Ge9Sn [Imm2] by PET-OMat-S (machine-learned potential) (remark: without LO-TO splitting) => highest zone-center phonon frequency 270 cm⁻¹
BaK2MgO8P2 [P-3m1, #164] by DFT-PBEsol (remark: without LO-TO splitting) => highest zone-center phonon frequency 1089 cm⁻¹
WMo2 [Fmmm] by SevenNet-l3i5 (machine-learned potential) (remark: without LO-TO splitting) => highest zone-center phonon frequency 219 cm⁻¹
Cs2F6Pd [Fm-3m, #225] by SevenNet-0+D3(BJ) (machine-learned potential) (remark: without LO-TO splitting) => highest zone-center phonon frequency 585 cm⁻¹
calcite-type CCdO3 by DFT-r2SCAN (remark: without LO-TO splitting) => highest zone-center phonon frequency 1404 cm⁻¹ [observed: highest zone-centre phonon 1393 cm⁻¹ (powder, Raman at ambient conditions)]
PbSe2Sn [R-3m, #166] by DFT-PBE (remark: without LO-TO splitting) => highest zone-center phonon frequency 136 cm⁻¹
As3B5GaN3 [P-6m2, #187] by GFN1-xTB (tight binding) (remark: doubtful: it relaxed to a cell whose proportions differ from the given one's by over 8%; without LO-TO splitting) => highest zone-center phonon frequency 1137 cm⁻¹
Al2IrRh [P4/mmm, #123], lattice parameters set to RhCoAl2 values by DFT-r2SCAN (remark: without LO-TO splitting) => highest zone-center phonon frequency 488 cm⁻¹
Al3AsP2 [P3m1, #156], (10-10) plane strained biaxially by +1.5% by DFT-PBEsol (remark: without LO-TO splitting) => highest zone-center phonon frequency 421 cm⁻¹
Ge2HfNiSi2 [C2, #5] by PET-OMat-S (machine-learned potential) (remark: without LO-TO splitting) => highest zone-center phonon frequency 326 cm⁻¹
AgSn2 [Fm-3m, #225], lattice parameters set to IrSn2 values by DFT-PBEsol (remark: without LO-TO splitting) => highest zone-center phonon frequency 165 cm⁻¹
ordered Ta0.5Nb0.5N [P-6m2, #187], (11-20) plane strained biaxially by +3% by DFT-PBE (remark: without LO-TO splitting) => highest zone-center phonon frequency 587 cm⁻¹
O3TlY [R32, #155], lattice parameters set to YInO3 values by SevenNet-0 (machine-learned potential) (remark: without LO-TO splitting) => highest zone-center phonon frequency 572 cm⁻¹
AuBi8Sb [C222, #21] by SevenNet-l3i5 (machine-learned potential) (remark: without LO-TO splitting) => highest zone-center phonon frequency 91 cm⁻¹
Al2As2BSb [Cm, #8] by MACE-MPA-0+D3(BJ) (machine-learned potential) (remark: without LO-TO splitting) => highest zone-center phonon frequency 441 cm⁻¹
wurtzite OZn by Tersoff (force field) (remark: without LO-TO splitting) => highest zone-center phonon frequency 662 cm⁻¹ [observed: highest zone-centre phonon 552 cm⁻¹ (the silent B1 mode, at 10 K, by inelastic neutron scattering, on a single crystal)]